Computed values

With r2SCAN meta-GGA, we obtain for sodium dithionate (Na₂S₂O₆) in Fdd2 an average volume per atom of 17.1 Å^3/atom.

With r2SCAN+rVV10, we obtain for CaCu₄P₂ in R3̄m an average volume per atom of 14.5 Å^3/atom.

Calculations on NdIrAl4Si2 in P4/mmm with DFT (PBE) yield an average volume per atom of 18.2 Å^3/atom.

With DFT (PBE), we obtain for magnesium stannide (Mg₂Sn) in P6̄2m an average volume per atom of 23.9 Å^3/atom. As measured, Mg2Sn (Fm-3m) has a volume of 25.80 Å³/atom (diffraction).

Calculations on ZrSb in P63/mmc with DFT (PBE) yield an average volume per atom of 25.6 Å^3/atom.

With r2SCAN meta-GGA, we obtain for HfIr in P31m an average volume per atom of 17.6 Å^3/atom.

Calculations on RbTlTe in F-43m with r2SCAN+rVV10 yield an average volume per atom of 45.4 Å^3/atom.

With r2SCAN meta-GGA, we obtain for ScFeH₇ in R3m an average volume per atom of 7.0 Å^3/atom.

With r2SCAN+U, we obtain for chromium(II,III) oxide (Cr₃O₄) in P1̄ an average volume per atom of 10.9 Å^3/atom.

Calculations on KMnCl3 in Pm-3m with r2SCAN+rVV10 yield an average volume per atom of 24.5 Å^3/atom.

With optB86b-vdW, we obtain for 2H-niobium disulfide an average volume per atom of 19.5 Å^3/atom.

Calculations on RbAu₄In₂ in I4/mcm with DFT (PBE) yield an average volume per atom of 24.6 Å^3/atom. As measured, it has a volume of 23.06 Å³/atom (293 K, diffraction).

With DFT (PBE), we obtain for UFe₂SiC in Cmcm an average volume per atom of 12.9 Å^3/atom.

Calculations on Ca2MnRuO6 in P21/c with r2SCAN+U yield an average volume per atom of 11.1 Å^3/atom.

Calculations on NiPdP₂S₂ in P2₁ with r2SCAN meta-GGA yield an average volume per atom of 16.7 Å^3/atom.

With r2SCAN meta-GGA, we obtain for TcAsP3 in P-1 an average volume per atom of 16.8 Å^3/atom.